With r2SCANh, we obtain for MgCo3O4 (P3m1, trigonal) (remark: not the ground state) a largest on-site spin moment of 2.467 μB.
With PBE+U, we obtain for Gd2Cu3P4 (Ibam, orthorhombic) a largest on-site spin moment of 6.910 μB.
Calculations on MnBi2Te4 (R-3m) (-4.5% uniaxial strain along [11-20]) with DFT (r2SCAN) yield a largest on-site spin moment of 4.320 μB. In the lab, unstrained MnBi2Te4 (R-3m) shows an ordered moment of 4.04 μB (for Mn, 10 K, neutron powder diffraction).
With PBE+U, we obtain for V2SnO5 (Cmc21) a largest on-site spin moment of 1.870 μB.